Simulation summary

LDA run on NiFe2Mn (No. 123) (remark: doubtful) finished: V/N = 10.0 A^3/atom
PBE run on RuLuB4 (No. 55) finished: V/N = 9.9 A^3/atom
PET-OMAD-S+D3(BJ) (machine-learned potential) run on WSTe (P-3m1) finished: V/N = 19.6 A^3/atom
MACE-MPA-0+D3(BJ) (machine-learned potential) run on Bi2MnTe4 (No. 166) finished: V/N = 30.5 A^3/atom [experimental value: volume 31.69 Å³/atom (diffraction)]
PET-OMAD-S (machine-learned potential) run on B2 RuAl (Pm-3m) finished: V/N = 13.2 A^3/atom [experimental value: volume 13.39 Å³/atom (diffraction)]
PET-OMat-S (machine-learned potential) run on NiFe5C2 (No. 5) finished: V/N = 10.0 A^3/atom
MACE-MPA-0+D3(BJ) (machine-learned potential) run on Al2ScYN4 (No. 119) finished: V/N = 10.8 A^3/atom
PET-OMat-S (machine-learned potential) run on BiSnSr2P2 (No. 99) finished: V/N = 30.2 A^3/atom
PBEsol run on GaIn2PSb2 (No. 119) finished: V/N = 29.4 A^3/atom
PBEsol run on CoTi (No. 123) finished: V/N = 12.6 A^3/atom
PET-OMAD-S (machine-learned potential) run on Ga2AlSbAs2 (No. 156) finished: V/N = 24.7 A^3/atom
LDA run on Sn2Cd2AsP3 (No. 5) finished: V/N = 25.0 A^3/atom